First-principles data

Cs$_8$K$_4$La$_4$H$_3$F$_{21}$ (P$\bar{1}$) by HSE06 -> theoretical minimum direct band gap 4.33 eV, theoretical SOC-corrected band gap 4.28 eV
lithium strontium germanate (P3$_1$21) by HSE06 -> theoretical minimum direct band gap 5.79 eV
InGeI$_3$ (Pnma) by HSE06 -> theoretical minimum direct band gap 2.57 eV, theoretical SOC-corrected band gap 2.21 eV
OsC$_2$O$_2$I$_2$ (Fdd2) by HSE06 -> theoretical minimum direct band gap 3.15 eV, theoretical SOC-corrected band gap 2.74 eV
lanthanum niobate (C2/c) by HSE06 -> theoretical minimum direct band gap 5.26 eV [measured: LaNbO4 (monoclinic fergusonite, C2/c): band gap = 4.35 eV (powder, UV-vis diffuse reflectance)]
K8HfMo6O24 (P21/c) by HSE06 -> theoretical minimum direct band gap 5.59 eV
LaInN2 (Pna21) by HSE06 -> theoretical minimum direct band gap 2.52 eV, theoretical SOC-corrected band gap 2.31 eV, ρ$_{calc}$ 6.39 g/cm³, formation energy ΔE$_{cp}$ relative to the most competing phases 61 meV atom⁻¹
BaCuN (C2/c) by HSE06 -> theoretical minimum direct band gap 0.56 eV